Simulation summary

## CdAg2SiSe3Te (space group Cm)
vdW-DF-cx results
remark: without LO-TO splitting
ω_max(Γ): 413 cm^-1

## CsOsF6 (space group R-3), +3% uniaxial strain along [1-100]
r2SCAN results
remark: without LO-TO splitting
ω_max(Γ): 673 cm^-1

## Al3Ti4 (space group P6/mmm), under +4.5% shear between [1-100] and [0001]
PBEsol results
lowest ω_opt(Γ) (< 0 if imaginary): 156.5 cm^-1

## Na2ZnSnSe3S (space group Cm)
r2SCAN results
E_form: -0.88 eV/atom

## HgTe (space group F-43m), -4.5% biaxial strain in the (001) plane, other dimensions held
MACE-MPA-0 (machine-learned potential) results
remark: without LO-TO splitting
ω_max(Γ): 123 cm^-1
measured: HgTe (zinc blende, F-43m): highest zone-centre phonon 116 cm⁻¹ (film, 1.5 K, resonant Raman scattering)

## B4NAs2Bi (space group I-4)
SevenNet-l3i5 (machine-learned potential) results
elastic modulus C44: 94.89 GPa
Hill-averaged Poisson ratio: 0.284
polycrystalline longitudinal sound velocity: 5.882 km/s
v_t (polycrystal): 3.233 km/s
Θ_D (elastic): 448.0 K

## ZnCd3Se3Te (space group P3m1)
r2SCAN results
E_form: -0.72 eV/atom

## indium(III) oxide (space group Pbcn), (001) plane strained biaxially by +3%
rev-vdW-DF2 results
computed electronic band gap: 0.61 eV
measured: unstrained In2O3 (cubic, Ia-3): band gap 2.8 eV